AgCuPdSn [R3m], at 3 GPa
functional: r²SCAN
volume per atom: 15.9 Å³ per atom

SrRuO3 [Pnma]
functional: MACE-MPA-0 (machine-learned potential)
volume per atom: 12.5 Å³ per atom
observed: volume = 12.08 Å³/atom (diffraction)

MgZn2O3 [Cm], +2% uniaxial strain along [010]
functional: rigid-ion Morse (force field)
volume per atom: 11.8 Å³ per atom

Mg2BiNbN4 [I-4m2, tetragonal]
functional: PBE
volume per atom: 12.5 Å³ per atom

HgSiSb2 [R3m, rhombohedral]
functional: LDA
volume per atom: 30.0 Å³ per atom

Mg2AlTaO6 [Fm-3m, cubic]
functional: AM05
volume per atom: 10.9 Å³ per atom

CsSnI2Br [P4/mmm], Pmmm order
functional: PBE
volume per atom: 47.5 Å³ per atom

Na3BiO4 [Cmmm, orthorhombic], -2.4% (001) biaxial strain
functional: PBEsol
volume per atom: 12.6 Å³ per atom
observed: unstrained Na3BiO4 (P2/c): volume = 13.08 Å³/atom (diffraction)

KMgLaH6 [P3m1, trigonal]
functional: MACE-MPA-0 (machine-learned potential)
volume per atom: 11.7 Å³ per atom

rock-salt PbSe [Fm-3m]
functional: PET-OMAD-S (machine-learned potential)
volume per atom: 28.4 Å³ per atom
observed: volume = 28.71 Å³/atom (diffraction)

delta-WN [P-6m2, hexagonal], -1% (11-20) biaxial strain
functional: CHGNet 0.3.0 (machine-learned potential)
volume per atom: 10.3 Å³ per atom
observed: unstrained WN (P-6m2): volume = 10.23 Å³/atom (diffraction)

rock salt PbTe [Fm-3m, cubic]
functional: PET-OMAD-S (machine-learned potential)
volume per atom: 33.4 Å³ per atom
observed: volume = 33.90 Å³/atom (diffraction)

B2 LiF
functional: PBEsol
volume per atom: 8.1 Å³ per atom
observed: LiF (Fm-3m): volume = 8.17 Å³/atom (diffraction)

Y2GaSn2Sb [Amm2, orthorhombic]
functional: PBE
volume per atom: 26.0 Å³ per atom

BaSrPt2As2 [P-3m1], -2% uniaxial strain along [11-20]
functional: PBEsol
volume per atom: 24.2 Å³ per atom

rock salt CrN [Fm-3m, cubic]
functional: PBEsol
remark: not the ground state
volume per atom: 8.3 Å³ per atom
observed: volume = 8.92 Å³/atom (diffraction)